When orthorhombic cesium platinum hydride CsPtH₂ [Cmcm] (on the lattice of FrPtH2) is calculated with r²SCAN+D3(BJ) (remark: doubtful: the k-mesh, or the interpolation on it, may be too coarse), the near-Fermi-level density of states (DOS, window half-width ≈ 0.2 eV) is 0.104 states/eV per atom.
We ran DFT (PBEsol) on cubic CaGa₃ intermetallic [Pm3̄m] and found that its B_0 is 51 GPa.
We ran DFT (PBEsol) on Cu2ZnGeTe3S [Cm] (+1.2% uniaxial strain along [010]) and found that its lowest zone-center optical phonon frequency (negative if imaginary) is 55.32 1/cm.
We ran DFT (PBEsol) on cubic HfRu₄Pt intermetallic [F4̄3m] (on the lattice of HfCo4Pt) (remark: without LO-TO splitting) and found that its highest phonon wavenumber at q = 0 (without LO–TO splitting) is 491 1/cm.
We ran HSE06 hybrid DFT on trigonal In₂PAs [P3m1] (-1.2% biaxial strain in the (0001) plane) and found that its calculated energy band gap is 0.63 eV.
When orthorhombic PbSi₅C₂ [Amm2] is calculated with mBEEF, the ΔH_f is 0.48 eV atom⁻¹.
When tetragonal silver zinc gallium telluride AgZn₂GaTe₄ [I4̄2m] is calculated with r2SCAN meta-GGA, the theoretical density is 5.741 g/cm^3, the avg. NN distance r_NN is 2.658 Å, the unit-cell parameter a is 6.232 Å, the lattice parameter c is 12.19 Å and the avg. NN distance at the Zn site (4 neighbors) is 2.659 Å.
When rhombohedral CsLaSTe [R3m] is calculated with DFT (PBEsol), the calculated energy band gap is 1.51 eV.
We ran r2SCAN meta-GGA on InGaAlVAs4 [Pm] and found that its theoretical density is 4.791 g/cm^3, its avg. NN distance r_NN is 2.481 Å, its unit-cell parameter a is 7.031 Å, its b-axis lattice constant is 4.101 Å, its lattice parameter c is 7.137 Å and its interaxial angle β in the conventional cell is 108.8 deg.
When tetragonal NbAg₂Cu intermetallic [P4/mmm] is calculated with DFT (PBEsol), the ΔH_f is 0.50 eV atom⁻¹.
When luzonite-type InGa₃P₄ is calculated with r2SCAN meta-GGA, the maximum phonon frequency at Γ (simulation cell) is 367.6 1/cm and the mixing energy relative to InP and GaP in the F4̄3m structure is 24.77 meV atom⁻¹.
We ran DFT (PBEsol) on orthorhombic BaCdCu₂Zn intermetallic [F222] and found that its unit-cell parameter a is 6.139 Å, its b-axis lattice constant is 6.164 Å, its lattice parameter c is 11.01 Å, its theoretical density is 7.049 g/cm^3, its avg. NN distance r_NN is 2.721 Å and its average nearest-neighbor distance around Zn (CN = 4) is 2.643 Å.
When rhombohedral Ga₄AlN₂Sb₃ [R3m] is calculated with HSE06 hybrid DFT, the cell volume per atom is 21.3 Å³ per atom.
When monoclinic calcium indium lithium sulfide CaInLiS₃ [C2/m] is calculated with r2SCAN meta-GGA, the avg. NN distance at the In site (6 neighbors) is 2.636 Å.
When Mo3S4Se2 [P3m1] (on the lattice of Zr3S4Se2) is calculated with r2SCAN meta-GGA, the net magnetization is 0.67 μB per atom.
When K2CdThS4 [P2/m] is calculated with PET-MAD-S 1.6+D3(BJ) (machine-learned potential), the cell volume per atom is 26.0 Å³ per atom.
We ran MACE-MPA-0 (machine-learned potential) on Mg3Mn2HgTe6 [P3m1] (remark: not the ground state) and found that its cell volume per atom is 34.7 Å³ per atom.
We ran PET-OMat-S (machine-learned potential) on Cr3WSb8 [P422] and found that its cell volume per atom is 20.7 Å³ per atom.
When RbLiGeF6 [P312] is calculated with r²SCAN+D3(BJ), the ΔH_f is -2.98 eV atom⁻¹.
We ran SG4 on Mg4Pt2InAl [P-6m2] and found that its cell volume per atom is 18.5 Å³ per atom.
We ran PET-MAD-S 1.6 (machine-learned potential) on cubic Na₃Sb (+2.25% biaxial strain in the (001) plane) and found that its elastic strain energy is 1.029 meV atom⁻¹ and its average in-plane stress (tensile positive) is 0.298 GPa.
We ran HSE06 hybrid DFT on B19 VPt (+1.6% uniaxial strain along [010], other dimensions held) and found that its calculated energy band gap is 0.00 eV.
When rhombohedral indium aluminum antimonide In₄AlSb₅ [R3m] is calculated with MACE-MPA-0 (machine-learned potential) (remark: without LO-TO splitting), the highest phonon wavenumber at q = 0 (without LO–TO splitting) is 283 1/cm.
When cubic TiCuRhGa intermetallic [F4̄3m] is calculated with r2SCAN meta-GGA, the cell volume per atom is 13.8 Å³ per atom.
When hexagonal gallium aluminum nitride GaAl₂N₃ [P6₃mc] (at 16 GPa) is calculated with M06-SX, the calculated energy band gap is 5.60 eV. In experiments on GaAl2N3 (alloy, P63mc), the band gap is 4.87 eV (film, optical transmittance and reflectance).
When monoclinic In₃AlN₃As [Cm] is calculated with PET-OMat-S (machine-learned potential), the cell volume per atom is 17.2 Å³ per atom.
When cubic scandium palladium arsenide ScPdAs [F4̄3m] is calculated with r2SCAN meta-GGA, the B_0 is 118 GPa.
We ran DFT-LDA on VTiSi [I4/mmm] and found that its calculated energy band gap is 0.00 eV.
When trigonal SiC [P3m1] (+3% biaxial strain in the (11-20) plane) is calculated with WC (remark: without LO-TO splitting), the highest phonon wavenumber at q = 0 (without LO–TO splitting) is 865 1/cm. In experiments on unstrained SiC (3C (zinc blende), F-43m), the highest zone-centre phonon is 797.5 cm⁻¹ (292 K, FTIR reflectance).
When LaGaOSeS [P21/m] is calculated with r2SCAN meta-GGA, the cell volume per atom is 19.5 Å³ per atom.
We ran SCAN on CsRbS [R-3m] and found that its m_e* is 0.36 mₑ.
When monoclinic rubidium silver thallium iodide Rb₂AgTlI₄ [P2/m] is calculated with r²SCAN+rVV10+SOC, the m_e* is 0.38 mₑ.